First-principles data

When LiNiOS [R3m] is calculated with DFT (PBEsol), the E$_f$ is -1.00 eV atom⁻¹.

When Cu$_3$Cd$_3$P$_4$ [P$\bar{4}$3m] is calculated with SevenNet-0 (machine-learned potential), the E$_f$ is 0.05 eV atom⁻¹.

We ran PET-OMAD-S (machine-learned potential) on ordered Hf$_{0.5}$Zr$_{0.5}$N [P4/mmm] and found that its E$_f$ is -1.96 eV atom⁻¹.

When TiAlC2 [R-3m] is calculated with DFT (PBE), the E$_f$ is -0.13 eV atom⁻¹.

We ran DFT (LDA) on Rh$_3$Te$_4$ [C2/m] (remark: doubtful: it includes the strain energy of another functional's geometry) and found that its E$_f$ is -0.33 eV atom⁻¹.

We ran rev-vdW-DF2 on SnGeSSe [Pmc21] and found that its E$_f$ is -0.41 eV atom⁻¹.

We ran PBE+D3(BJ) on Mo4Se7S [R3m] and found that its E$_f$ is -0.72 eV atom⁻¹.

When BPS4 [I-4] is calculated with DFT (LDA), the E$_f$ is -0.44 eV atom⁻¹.

We ran PBEsol+D3(BJ) on InGaAsP [Pmc2$_1$] (remark: doubtful: it includes the strain energy of another functional's geometry) and found that its E$_f$ is -0.19 eV atom⁻¹.

When K$_5$AuP$_2$ [P6$_3$/mmc] is calculated with PET-OMAD-S (machine-learned potential), the E$_f$ is -0.38 eV atom⁻¹.

We ran DFT (LDA) on PtAgCu$_2$ [Pmm2] (remark: doubtful: it includes the strain energy of another functional's geometry) and found that its E$_f$ is 0.05 eV atom⁻¹.

We ran MACE-MPA-0 (machine-learned potential) on Al3GaC2O2 [Pm] (remark: doubtful: it includes the strain energy of another functional's geometry) and found that its E$_f$ is -1.06 eV atom⁻¹.

We ran PBE+D3(BJ) on ordered Hf$_{0.5}$Ti$_{0.5}$S$_3$ [Pm] and found that its E$_f$ is -1.25 eV atom⁻¹.

When alpha-As$_2$Te$_3$ is calculated with DFT (PBEsol) (remark: doubtful: it includes the strain energy of another functional's geometry), the E$_f$ is 0.00 eV atom⁻¹. Experimentally, As2Te3 (C2/m) has a formation enthalpy of -37.7 kJ/mol (monoclinic, 298.15 K).

When In4AlP5 [R3m] is calculated with DFT (PBE), the E$_f$ is -0.30 eV atom⁻¹.

When NbP [I4$_1$md] is calculated with DFT (PBE), the E$_f$ is -1.05 eV atom⁻¹.

We ran DFT (PBE) on K3TaSb2O9 [Cmmm] (remark: doubtful: it includes the strain energy of another functional's geometry) and found that its E$_f$ is -1.72 eV atom⁻¹.

When Ba3SrHg2Bi4 [Cm] is calculated with DFT (PBEsol), the E$_f$ is -0.75 eV atom⁻¹.

When Sc$_2$TaNbO$_8$ [Immm] is calculated with DFT (r2SCAN), the E$_f$ is -3.41 eV atom⁻¹.

When Mg$_3$ZnCd$_4$S$_8$ [Pm] is calculated with DFT (PBE) (remark: doubtful: it includes the strain energy of another functional's geometry), the E$_f$ is -0.92 eV atom⁻¹.

We ran r2SCAN+D3(BJ) on a 2D sheet of In$_3$Se$_2$S [Cm] (1 layer) and found that its E$_f$ is -0.63 eV atom⁻¹.

We ran DFT (PBE) on tetragonal GeO$_2$ (remark: doubtful: it includes the strain energy of another functional's geometry) and found that its E$_f$ is -1.59 eV atom⁻¹. Experiment gives it a formation enthalpy of -580.1 kJ/mol (298.15 K).

When AuCuSnBi [P3m1] is calculated with PET-OMat-S (machine-learned potential), the E$_f$ is -0.04 eV atom⁻¹.

When TiNbW2Al12 [I4/mmm] is calculated with PET-OMat-S (machine-learned potential), the E$_f$ is -0.28 eV atom⁻¹.

We ran RPBE on MoSiC2 [R3m] (remark: doubtful: it includes the strain energy of another functional's geometry) and found that its E$_f$ is 0.24 eV atom⁻¹.

When a 2D sheet of ordered Sb$_2$Se$_{0.5}$Te$_{2.5}$ [P2/m] (1 layer) is calculated with PBE+D3(BJ), the E$_f$ is -0.07 eV atom⁻¹.

We ran PET-OMAD-S (machine-learned potential) on PbSnSeTe [R3m] and found that its E$_f$ is -0.40 eV atom⁻¹.

When GaNbS$_2$Se$_2$ [Pm] is calculated with DFT (LDA) (remark: doubtful: it includes the strain energy of another functional's geometry), the E$_f$ is -0.67 eV atom⁻¹.

When Mg$_2$TiSn$_3$O$_{10}$ [Cm] is calculated with DFT (PBE) (remark: doubtful: it includes the strain energy of another functional's geometry), the E$_f$ is -2.02 eV atom⁻¹.

We ran DFT (PBE) on Sn3SiO8 [R-3] and found that its E$_f$ is -1.68 eV atom⁻¹.

When ScAlO3 [Imma] is calculated with SevenNet-l3i5 (machine-learned potential), the E$_f$ is -3.19 eV atom⁻¹.

When YInAl$_2$O$_6$ [Imm2] is calculated with DFT (PBE), the E$_f$ is -2.75 eV atom⁻¹.